{"compound": "ZrVC", "space_group": "R3m", "method": "r2SCAN", "ρ(300 K) [μΩ cm]": 36.8}
{"compound": "LaB6", "space_group": "Pm-3m", "system": "+3% strain applied along the [001] axis", "measured": "unstrained LaB6 (CaB6 type, Pm-3m): resistivity 15 μΩ cm", "method": "PBEsol", "ρ(300 K) [μΩ cm]": 8.3}
{"compound": "HfNbCN", "space_group": "P3m1", "method": "r2SCAN", "ρ(300 K) [μΩ cm]": 25.8}
{"compound": "NaCl-type ScAs", "system": "pressure: 4 GPa", "measured": "ScAs (Fm-3m) at ambient pressure: resistivity 219 μΩ cm (powder, 300 K, four-lead)", "method": "r2SCAN", "ρ(300 K) [μΩ cm]": 14.4}